Computed values

Cs3K2AuSb2 (R-3m)
functional: PET-MAD-S 1.6+D3(BJ) (machine-learned potential)
E_form: -0.6 eV per atom

Pb3GeSe4 (R-3m)
functional: LC-ωPBE
calculated minimum direct energy gap: 4.870 eV

Ti4N2AsSb (P-6m2)
functional: DFT (r2SCAN)
ρ_ph(300 K) in the ab plane: 34.04 μΩ-cm
ρ_c (phonon-limited, 300 K): 38.08 μΩ-cm
e-ph coupling constant: 0.574
mean free path l_e of conduction electrons at 300 K: 4.478 nm

quaternary Heusler MnCoNiSn, (001) plane strained biaxially by -1%
functional: DFT (LDA)
magnetic moment per atom: 1.2 μB/atom
measured: unstrained MnCoNiSn (F-43m): saturation moment per atom 1.2 μB (5 K, magnetisation isotherm to 50 kOe)

LiAgAl2Se3Te (P1)
functional: PBEsol+D3(BJ)
hole effective mass (harmonic mean over directions): 1.476 m₀

InAl3P2Sb2 (Cm)
functional: hybrid DFT (HSE06)
calculated minimum direct energy gap: 1.728 eV
hole effective mass (harmonic mean over directions): 0.226 m₀

ScAuSe2 (R-3m)
functional: BEEF-vdW
E_form: -1.0 eV per atom

BaInAlTe4 (P4/nbm)
functional: DD-r2SCANH
calculated band-gap energy: 2.0 eV